First-principles data

PET-OMat-S+D3(BJ) (machine-learned potential) gives stannite CdCu2GeSe4 (-0.8% uniaxial strain along [100]) a V/N of 22.8 Å³ per atom.
r2SCAN+D3(BJ) predicts that IrBiSe (P213) has a V/N of 21.0 Å³ per atom.
r²SCAN predicts that Y3MgCa2Te3Se3 (Cm) has a V/N of 26.8 Å³ per atom.
AM05 gives NbTa3N2 (P3m1) a V/N of 13.2 Å³ per atom.
PBEsol gives InTiSb (P4/nmm) a V/N of 21.1 Å³ per atom.
LDA gives In2Ni (I4/mcm) a V/N of 17.5 Å³ per atom.
LDA gives CaTe (P6_3/mmc) (+1% uniaxial strain along [1-100]) a V/N of 30.4 Å³ per atom. As measured, unstrained CaTe (Fm-3m) has a volume of 31.93 Å³/atom (diffraction).
optB88-vdW gives Pb5STe4 (C2/m) a V/N of 34.7 Å³ per atom.
r2SCANh predicts that Nb3Ta3As3Sb2P (C2) (-1.5% biaxial strain in the (001) plane) has a V/N of 17.9 Å³ per atom.
r2SCAN+D3(BJ) gives N2S3O2 (C2/c) a V/N of 16.9 Å³ per atom.
PBE0 predicts that spinel Zr3N4 has a V/N of 13.5 Å³ per atom. Experimentally, Zr3N4 (I-43d) has a volume of 10.94 Å³/atom (diffraction).
MACE-MPA-0 (machine-learned potential) predicts that ScAsO4 (Cmmm) has a V/N of 11.0 Å³ per atom.
MACE-MPA-0+D3(BJ) (machine-learned potential) predicts that Al5In2As6Sb (R3m) (-2.25% biaxial strain in the (0001) plane) has a V/N of 24.2 Å³ per atom.
PET-MAD-S 1.6+D3(BJ) (machine-learned potential) predicts that PoTeSe4 (C2) has a V/N of 29.2 Å³ per atom.
EAM (force field) predicts that PtAg3 (Pm-3m) (+2% biaxial strain in the (111) plane) has a V/N of 16.3 Å³ per atom.
HSE06 gives InCdSbS (R3m) a V/N of 30.5 Å³ per atom.
PET-MAD-S 1.6 (machine-learned potential) gives BaO (P6_3/mmc) (started as wurtzite) a V/N of 24.5 Å³ per atom.
rev-vdW-DF2 gives NbHf2Se6 (R-3) a V/N of 23.8 Å³ per atom.
PBEsol gives CsCl-type RuSi a V/N of 12.3 Å³ per atom.
TM predicts that MgSrNI (P-3m1) has a V/N of 21.7 Å³ per atom.
r²SCAN gives CuRh2ScB (P4/mmm) a V/N of 13.4 Å³ per atom.
PBEsol gives Sn3Ge5 (Cm) (+1% biaxial strain in the (001) plane) a V/N of 27.4 Å³ per atom.
PET-MAD-S 1.6 (machine-learned potential) predicts that Al2GaAs3 (I-4m2) has a V/N of 22.9 Å³ per atom.
PBEsol gives CrAlH6 (R-3) a V/N of 7.7 Å³ per atom.